Simulation summary

| Formula | Space group | experiment | Functional | Remark | Highest zone-center phonon frequency [cm⁻¹] |
|---|---|---|---|---|---|
| RhTeCl | C2/m | RhTeCl (C2/m): highest zone-centre phonon = 252 cm⁻¹ (powder, film, 295 K, far-infrared transmission) | r2SCAN+rVV10 | without LO-TO splitting | 249 |
| hexagonal niobium diboride | - | - | r2SCAN meta-GGA | without LO-TO splitting | 801 |
| cesium hexachloroplutonate(IV) (Cs2PuCl6) | #164 | - | r2SCAN+rVV10 | without LO-TO splitting | 301 |
| Y3NaSiS7 | #173 | - | r2SCAN meta-GGA | without LO-TO splitting | 551 |